* CuPt-ordered Ga₂PAs [R3m], neutral arsenic antisite on the gallium site (As(Ga)) (next to 3 As and 1 P), 28-atom cell: HSE06@PBE computed largest energy gap near the Fermi level 0.673 eV, computed ε(lowest unoccupied) − ε(highest occupied) 0.499 eV; vs measured: undoped Ga2PAs (alloy, F-43m): band gap = 2.0 eV (300 K)
* InAl2P2As [P3m1], S substituting for P (next to 4 Al), 1 in 8: WC computed largest energy gap near the Fermi level 0.384 eV, computed ε(lowest unoccupied) − ε(highest occupied) 0.000 eV
* BSbO₄ [I4̄], neutral interstitial lithium atom (Liᵢ), 24-atom cell: r²SCAN+D4 computed largest energy gap near the Fermi level 1.473 eV, computed ε(lowest unoccupied) − ε(highest occupied) 0.505 eV
* Ga₂TeSe [P6₃mc], arsenic dopant on a selenium site (As(Se)), 1 in 8: r²SCAN+D3(BJ) (remark: doubtful: the moment doesn't fit the electron count, so bands are partly filled on this k-mesh) computed largest energy gap near the Fermi level 0.457 eV, computed ε(lowest unoccupied) − ε(highest occupied) 0.000 eV; vs measured: GaTe0.5Se0.5 (alloy, monoclinic, C2/m): band gap = 1.8 eV (nanostructure, photoluminescence)
* SnSi4C5 [P3m1], Bi substituting for Sn, 1 in 4: PBE+D3(BJ) (remark: doubtful: the moment doesn't fit the electron count, so bands are partly filled on this k-mesh) computed largest energy gap near the Fermi level 0.253 eV, computed ε(lowest unoccupied) − ε(highest occupied) 0.000 eV
* InGa3Se4 [P3m1]: HSE06@PBE computed largest energy gap near the Fermi level 1.234 eV, computed ε(lowest unoccupied) − ε(highest occupied) 1.234 eV
* SnSi₂Ge₃ [I4̄m2], neutral germanium antisite on the silicon site (Ge(Si)), 30-atom cell: r2SCAN computed largest energy gap near the Fermi level 0.430 eV, computed ε(lowest unoccupied) − ε(highest occupied) 0.430 eV
* Li₄NI [R3̄m], neutral interstitial hydrogen atom (Hᵢ), 24-atom cell: HSE03 (remark: doubtful) computed largest energy gap near the Fermi level 2.274 eV, total spin moment per cell 0.000 μB, maximum local spin moment 0.000 μB
* Mg₂SnSiN₄ [I4̄]: PBE computed largest energy gap near the Fermi level 2.012 eV, computed ε(lowest unoccupied) − ε(highest occupied) 2.012 eV
* GaAlN2 [P3m1]: HSE06@PBE computed largest energy gap near the Fermi level 4.218 eV, computed ε(lowest unoccupied) − ε(highest occupied) 4.218 eV
* antifluorite magnesium silicide: BLYP computed largest energy gap near the Fermi level 0.275 eV, computed ε(lowest unoccupied) − ε(highest occupied) 0.275 eV; vs measured: band gap = 0.77 eV (extrapolated to 0 K)
* magnesium oxide (MgO), fluorine dopant on an oxygen site (F(O)), 25% F: AM05 computed largest energy gap near the Fermi level 2.901 eV, computed ε(lowest unoccupied) − ε(highest occupied) 0.000 eV; vs measured: undoped MgO (Fm-3m): band gap = 7.67 eV (ground-state structure, not zinc-blende; at Γ)
* GaAl2As3 [Imm2], neutral Li interstitial, 30-atom cell: PBEsol computed largest energy gap near the Fermi level 1.290 eV, computed ε(lowest unoccupied) − ε(highest occupied) 0.000 eV
* cotunnite-type barium hydride, strontium dopant on a barium site (Sr(Ba)), 1 in 8: r2SCAN computed largest energy gap near the Fermi level 3.246 eV, computed ε(lowest unoccupied) − ε(highest occupied) 3.246 eV
* TiSiC₂ [Cm], phosphorus dopant on a carbon site (P(C)) (site 3 of 10), 1 in 20: r2SCAN computed largest energy gap near the Fermi level 0.570 eV, computed ε(lowest unoccupied) − ε(highest occupied) 0.265 eV
* InGa2AlO6 [R3], neutral Al-on-In antisite, 40-atom cell: HSE06@PBE computed largest energy gap near the Fermi level 4.323 eV, computed ε(lowest unoccupied) − ε(highest occupied) 4.323 eV
* InGaSSe [P-6m2], neutral S vacancy, 32-atom cell: r²SCAN0 computed largest energy gap near the Fermi level 1.766 eV, computed ε(lowest unoccupied) − ε(highest occupied) 1.766 eV
* GaAl5N6 [P31m], Pb substituting for Al (site 1 of 2), 1 in 15: PBEsol computed largest energy gap near the Fermi level 1.833 eV, computed ε(lowest unoccupied) − ε(highest occupied) 0.000 eV
* HfZrTi₂O₈ [Cm]: HSE06 computed largest energy gap near the Fermi level 4.447 eV, computed ε(lowest unoccupied) − ε(highest occupied) 4.447 eV
* rutile zinc fluoride [P4₂/mnm], aluminum dopant on a zinc site (Al(Zn)), 1 in 16: PBE computed largest energy gap near the Fermi level 3.398 eV, computed ε(lowest unoccupied) − ε(highest occupied) 0.000 eV; vs measured: undoped ZnF2 (P42/mnm): band gap = 7.0 eV
* GeSiO4 [Cmmm], neutral Ge vacancy, 24-atom cell: r²SCAN+rVV10 computed largest energy gap near the Fermi level 3.389 eV, computed ε(lowest unoccupied) − ε(highest occupied) 0.000 eV
* CdSnF₆ [R3̄], gallium dopant on a cadmium site (Ga(Cd)), 1 in 4: PBE computed largest energy gap near the Fermi level 3.413 eV, computed ε(lowest unoccupied) − ε(highest occupied) 0.000 eV
* beta-silicon nitride, carbon dopant on a nitrogen site (C(N)) (site 2 of 2), 1 in 24: HSE06@PBE computed largest energy gap near the Fermi level 2.752 eV, computed ε(lowest unoccupied) − ε(highest occupied) 2.325 eV, total spin moment per cell 1 μB, maximum local spin moment 0.226 μB; vs measured: undoped Si3N4 (amorphous): band gap = 4.8 eV (photoelectron spectroscopy)
* 2H graphite (carbon), silicon at a substitutional site (Si(C)) (site 1 of 2), 1 in 36: revTPSS computed largest energy gap near the Fermi level 0.217 eV; vs measured: undoped C (graphite, P63/mmc): band gap = 0.0 eV (0 K)
* KNa₂BN₂ [I4/mmm], lead dopant on a sodium site (Pb(Na)), 1 in 10: PBEsol computed largest energy gap near the Fermi level 1.326 eV, computed ε(lowest unoccupied) − ε(highest occupied) 0.000 eV
* LaTeF [P4/nmm], arsenic dopant on a tellurium site (As(Te)), 1 in 8: PBE (remark: doubtful: the moment doesn't fit the electron count, so bands are partly filled on this k-mesh) computed largest energy gap near the Fermi level 0.469 eV, computed ε(lowest unoccupied) − ε(highest occupied) 0.000 eV
* 2H-tungsten disulfide [P6₃/mmc], neutral sulfur vacancy (V(S)), 24-atom cell: rev-vdW-DF2 computed largest energy gap near the Fermi level 0.436 eV, computed ε(lowest unoccupied) − ε(highest occupied) 0.436 eV; vs measured: WS2 (layered van der Waals crystal, P63/mmc): band gap = 1.4 eV (300 K, ionic liquid-gated ambipolar transistor transfer curves)
* Sn₂S₃Se [P3m1], neutral sulfur antisite on the selenium site (S(Se)) (site 1 of 2), 36-atom cell: PBE0@PBE computed largest energy gap near the Fermi level 2.000 eV, computed ε(lowest unoccupied) − ε(highest occupied) 2.000 eV
* copper vanadium selenide (Cu₃VSe₄) [P4̄3m]: PBE computed largest energy gap near the Fermi level 0.846 eV, computed ε(lowest unoccupied) − ε(highest occupied) 0.846 eV
* SnSi₃Ge₄ [P4̄3m], neutral silicon antisite on the germanium site (Si(Ge)), 32-atom cell: r²SCAN0 computed largest energy gap near the Fermi level 1.576 eV, computed ε(lowest unoccupied) − ε(highest occupied) 1.576 eV
* MgZnO₂ [Pmmm], gold dopant on a magnesium site (Au(Mg)) (site 1 of 2), 1 in 12: PBEsol computed largest energy gap near the Fermi level 0.551 eV, computed ε(lowest unoccupied) − ε(highest occupied) 0.373 eV; vs measured: Mg0.5Zn0.5O (alloy): band gap = 4.5 eV (film, metastable solid solution)
* InAlP₂ [P4̄m2], neutral indium antisite on the aluminum site (In(Al)), 32-atom cell: PBEsol (remark: doubtful) computed largest energy gap near the Fermi level 1.340 eV; vs measured: Al0.5In0.5P (alloy, F-43m): smallest direct gap = 2.61 eV (film, 6e+17 carriers per cm³, p-type cladding layer in laser structure, photoreflectance)